compound & symmetry & system & theory & remark & result & observed \\
\hline
Ir & Fm$\bar{3}$m & crystal surface cut parallel to the (5 5 $\bar{1}$) plane, unreconstructed (110) vicinal & DFT-PBEsol & not checked against measurements & WF 5.12 eV & - \\
Ti$_2$AlN & P6$_3$/mmc & (10$\bar{1}$0) surface plane, MAX-phase structure, 15.5 Å slab, relaxed in the 1×1 cell, a corrugated cut whose sides interlock by 0.86 Å, with Al outermost on both sides & DFT-r2SCAN & - & WF 3.96 eV & - \\
Nb & Im$\bar{3}$m & (211) surface plane, stepped cleavage, 16.2 Å slab model with lateral cell dimensions of 2.86 × 9.34 Å & DFT-r2SCAN & r2SCAN probably overstates the clean faces' magnetism & WF 4.11 eV & work function = 4.45 eV ((211) face) \\
TiN & Fm-3m & (112) surface, unreconstructed, vicinal to Ti-ended (111), lowest-energy edge termination in PBEsol at midway chemical potentials, whose least coordinated atom is N with 3 neighbours, with 1.3 more N atoms per period than the crystal and its terraces would have & RPBE on rescaled PBEsol geometries & not checked against measurements & WF 3.78 eV & TiN (Fm-3m): work function = 4.7 eV \\
Ti & P63/mmc & (10-11) surface, 15.6 Å slab, relaxed in the 1×1 cell, cut between atomic planes 1.86 Å apart & DFT-r2SCAN & in r2SCAN the structure is unstable, or nearly so, even before it's strained; r2SCAN probably overstates the clean faces' magnetism & WF 4.01 eV & Ti (hcp, P63/mmc): work function = 4.17 eV (298.15 K) \\
Ni & Fm-3m & (401) surface, unreconstructed, vicinal to (100) & LDA on rescaled PBEsol geometries & not checked against measurements & WF 5.06 eV & Ni (A1 (fcc), Fm-3m): work function = 5.01 eV (photoelectric emission) \\
CoSi$_2$ & Fm$\bar{3}$m & (111) cleavage through a layer of substitutional In on Si sites, fluorite prototype, 2.05 In/nm² or 1 per 4 primitive cells in the plane, uncharged cell, cleavage between planes with d = 1.53 Å, Si outermost on both fracture surfaces, In on the surface once the cleaved slab is relaxed & DFT-r2SCAN & - & WF (of the face with In) 4.66 eV & - \\
MoSi$_2$ & P6$_2$22 & (10$\bar{1}$1) surface plane, C40 structure, 17.0 Å slab, relaxed in the 1×1 cell, a cut that shares one atomic plane's atoms between the two sides, with Si outermost on both sides & DFT-r2SCAN & r2SCAN probably overstates the clean faces' magnetism; treated as a metal, though r2SCAN gives it a small gap & WF 4.65 eV & MoSi2 (I4/mmm): work function = 4.73 eV \\
VAl$_3$ & I4/mmm & (110) surface plane, D0_22 structure, 15.9 Å slab relaxed in a 1×1 surface cell, cleaved between planes 1.32 Å apart, Al-terminated on one side and V+Al-terminated on the other & DFT-r2SCAN & r2SCAN probably overstates the clean faces' magnetism & WF (on the side cut with Al outermost) 3.91 eV; WF (on the side cut with V and Al outermost) 4.57 eV & - \\
Re & P6$_3$/mmc & (10$\bar{1}$1) surface plane, slab thickness 16.8 Å, relaxed 1×1 surface cell, interlayer spacing at the cut 1.75 Å & DFT-r2SCAN & in r2SCAN the structure is unstable, or nearly so, even before it's strained & WF 5.00 eV & Re (hcp, P63/mmc): work function = 4.72 eV \\
Ru & P6$_3$/mmc & (0001) cleavage through a layer of substitutional Ni on Ru sites, Γ_Ni = 3.95 nm⁻² (1 per 4 primitive 2D cells), cell charge q = 0, cut between atomic planes spaced by 2.13 Å, post-cleavage state with Ni on the geometry-optimized surface & DFT-r2SCAN & - & WF (of the face with Ni) 4.91 eV & - \\
Pt & Fm-3m & (7 -1 1) surface, unreconstructed, vicinal to (100) & RPBE on rescaled PBEsol geometries & not checked against measurements & WF 5.44 eV & - \\